Within r2SCAN, Mg7TaN2 (P-6m2) is found to have a calculated density of 3.68 g/cm^3, a decomposition energy ΔEd (compound minus competing phases) of 61 meV per atom and a Fermi-level density of states of 0.33 per eV per atom. triclinic potassium manganese oxide KMn6O12 (P-1) was studied in r2SCAN+U (remark: the magnetic order is undecided), where its magnetization M equals 0.7 Bohr magnetons per atom. Within PBE, tetragonal Sc-Pt compound Sc3Pt5 (P4/mmm) is found to have an atomic volume of 17 Å^3/atom. Within derived from r2SCAN and from the RPA on formation and cohesion (on PBE's orbitals), rhombohedral lithium niobium nitride LiNbN2 (R-3m) is found to have a RPA correction to the formation energy of 0.16 eV/atom. Within PBE, monoclinic cesium chromium sulfide Cs4CrS5 (Cc) is found to have a calculated density of 2.99 g/cm^3, a decomposition energy ΔEd (compound minus competing phases) of -18 meV per atom and a cohesive energy (E_coh) of 3.20 eV/atom. Within PBE, hexagonal Ba-Cu-Bi compound BaCuBi (P63/mmc) is found to have an E_form of -0.6 eV/atom. Within r2SCAN+rVV10, matteuccite (NaHSO4·H2O) is found to have a magnetization M of 0.0 Bohr magnetons per atom. cubic Eu-Pb compound Eu3Pb (Pm-3m) was studied in r2SCAN, where its incompressibility equals 28 GPa. Within PBE, monoclinic AgSeS2 (C2) is found to have a calculated density of 4.26 g/cm^3, a decomposition energy ΔEd (compound minus competing phases) of 125 meV per atom and a cohesive energy (E_coh) of 2.73 eV/atom. Within r2SCAN+U, trigonal V2MnAg2BaO8 (P-3) (remark: the magnetic order is undecided) is found to have a magnetization M of 0.4 Bohr magnetons per atom. Within HSE06, chalcopyrite AgTlTe2 is found to have a magnetization M of 0.0 Bohr magnetons per atom. When TlAuCl4 (C2/c) is measured, the volume is 28.26 Å³/atom (diffraction). monoclinic TlAuCl4 (thallium tetrachloroaurate) (C2/c) was studied in r2SCAN+rVV10, where its atomic volume equals 27 Å^3/atom. Within r2SCAN, Y3Pt2AuPb3 (I-4m2) (no spin) is found to have an atomic volume of 26 Å^3/atom. Within DD-r2SCANH, hexagonal BeP2O6 (beryllium metaphosphate) (P6/mcc) is found to have an energy by which the lowest direct gap exceeds the band gap with the DD-r2SCANH functional of 0.00 eV. Within r2SCAN, orthorhombic beryllium scandium fluoride Be2ScF7 (Immm) is found to have an atomic volume of 19 Å^3/atom. Within PBE, orthorhombic rubidium copper fluoride Rb2CuF4 (Cmce) is found to have a magnetization M of 0.1 Bohr magnetons per atom. monoclinic potassium chromium fluoride K2Cr3F9 (Cm) was studied in r2SCAN+U, where its calculated density equals 3.37 g/cm^3. Within r2SCAN, cubic EuF2 (europium(II) fluoride) (Fm-3m) (remark: the magnetic order is undecided) is found to have a magnetization M of 2.3 Bohr magnetons per atom. orthorhombic Li3SbS4 (lithium thioantimonate) (Pmn21) was studied in HSE06, where its calculated E_gap equals 3.4 eV. orthorhombic VOF3 (vanadium(V) oxyfluoride) (Imm2) was studied in r2SCAN+D4, where its E_form equals -2.9 eV/atom. Within r2SCANh, Pb2YF7 (I4) is found to have a calculated direct gap Eg^dir of 5.64 eV, a calculated Eg^SOC of 5.17 eV, a calculated density of 7.31 g/cm^3 and a decomposition energy ΔEd (compound minus competing phases) of 4 meV per atom. Within PBE, tetragonal Sr4LiAs2Te (I4/mcm) is found to have a maximum magnetic moment on an individual atom of 0.03 μB, a saturation magnetization of 0.04 T, an abs((N_↑ − N_↓)/(N_↑ + N_↓)) at EF of 59 % and an energy by which FM order is favored over the best competing order of 15 meV per magnetic atom. Within r2SCAN+rVV10, Cu(OCN)2 (C2/m) (remark: the magnetic order is undecided) is found to have a magnetization M of 0.1 Bohr magnetons per atom. Within r2SCAN, orthorhombic Eu-Co-Ga compound EuCoGa2 (Cmcm) is found to have a calculated density of 7.81 g/cm^3, a cohesive energy (E_coh) of 3.51 eV/atom and a Fermi-level density of states of 0.834 per eV per atom.